{"compound": "La2Ti3O9", "space_group": "I4mm", "method": "r²SCAN+U", "theoretical Eg^dir [eV]": 2.45}
{"compound": "rhombohedral BaMgC2O6", "space_group": "R-3m, #166", "method": "PBE", "theoretical Eg^dir [eV]": 4.21}
{"compound": "hexagonal AgLiC2", "space_group": "P-6m2, #187", "method": "HSE06", "theoretical Eg^dir [eV]": 3.31}
{"compound": "cubic MoMgO4", "space_group": "F-43m, #216", "method": "HSE06", "theoretical Eg^dir [eV]": 6.31, "density [g/cc]": 1.98, "decomposition energy (negative if stable) [meV per atom]": -24, "expt.": "MoMgO4 (C2/m): optical gap = 4.97 eV (the energy at which the edge's Urbach tails converge, from 100 to 500 K, by optical absorption, on a single crystal)"}